{"compound": "MnPd5Ni6", "space_group": "Pmm2", "method": "PBEsol", "a-axis length [Å]": 2.650, "unit cell dimension b [Å]": 4.218, "length of lattice vector c [Å]": 13.41, "density ρ [g/cm³]": 10.40, "mean NN distance [Å]": 2.523, "Pd–neighbour distance averaged over the 12 closest atoms [Å]": 2.637}
{"compound": "Co3Ni", "space_group": "Pmmn", "method": "PBEsol", "a-axis length [Å]": 3.968, "unit cell dimension b [Å]": 4.919, "length of lattice vector c [Å]": 4.252, "density ρ [g/cm³]": 9.425, "mean NN distance [Å]": 2.434, "shortest interatomic distance [Å]": 2.432}
{"compound": "NaBGeO4", "space_group": "I-4", "method": "r2SCAN", "a-axis length [Å]": 4.810, "length of lattice vector c [Å]": 6.891}
{"compound": "BaMgAsF", "space_group": "P4/nmm", "expt.": "a = 4.386, c = 9.592 Å (LaOAgS-type (1111) tetragonal, 293 K, powder XRD)", "method": "r2SCAN", "a-axis length [Å]": 4.397, "length of lattice vector c [Å]": 9.605}
{"compound": "CaZrV2O8", "space_group": "I-4m2", "method": "r2SCAN", "a-axis length [Å]": 7.011, "length of lattice vector c [Å]": 6.143}
{"compound": "RbIn5S8", "space_group": "C2/m", "system": "Cl_S (site 4 of 4), 1 in 16", "method": "r2SCAN", "a-axis length [Å]": 19.38, "unit cell dimension b [Å]": 3.850, "length of lattice vector c [Å]": 9.576, "doped-site bond distance d_avg, averaged over the 3 nearest neighbours [Å]": 2.844, "change in cell volume per atom [%]": 1.746}
{"compound": "Ag2B2SSe3", "space_group": "C2", "system": "Sb substituting for Se (site 1 of 2), 1 in 12", "method": "r2SCAN", "a-axis length [Å]": 10.28, "unit cell dimension b [Å]": 5.820, "length of lattice vector c [Å]": 5.666, "doped-site bond distance d_avg, averaged over the 2 nearest neighbours [Å]": 2.287, "change in cell volume per atom [%]": 1.390}
{"compound": "Cu2SiS3", "space_group": "Cmc21", "expt.": "a = 3.684, c = 6.004 Å (high-temperature form, 298 K, on the paper's own axes), density = 3.81 g/cm³ (high-temperature form)", "method": "HSE06", "a-axis length [Å]": 11.01, "unit cell dimension b [Å]": 6.423, "length of lattice vector c [Å]": 6.058, "density ρ [g/cm³]": 3.896, "mean NN distance [Å]": 2.175, "shortest interatomic distance [Å]": 2.089}
{"compound": "zinc-blende InP", "space_group": "F-43m", "expt.": "a = 5.869 Å (cubic)", "method": "r2SCAN", "a-axis length [Å]": 5.907}
{"compound": "Ra2CuInO4", "space_group": "P4/mmm", "system": "Ga substituting for In, 1 in 4", "method": "r2SCAN", "a-axis length [Å]": 4.187, "length of lattice vector c [Å]": 8.152, "doped-site bond distance d_avg, averaged over the 6 nearest neighbours [Å]": 2.072, "change in cell volume per atom [%]": -2.849}
{"compound": "rhombohedral BaTiO3", "system": "Ru_Ti, 1 in 9", "method": "r2SCAN", "a-axis length [Å]": 5.667, "length of lattice vector c [Å]": 6.967, "doped-site bond distance d_avg, averaged over the 6 nearest neighbours [Å]": 2.018, "change in cell volume per atom [%]": -0.830}
{"compound": "LiYbPb", "space_group": "P-6m2", "expt.": "a = 4.918, c = 10.921 Å (293 K, diffraction)", "method": "r2SCAN", "a-axis length [Å]": 4.868, "length of lattice vector c [Å]": 10.82, "density ρ [g/cm³]": 8.687, "mean NN distance [Å]": 2.960, "shortest interatomic distance [Å]": 2.811}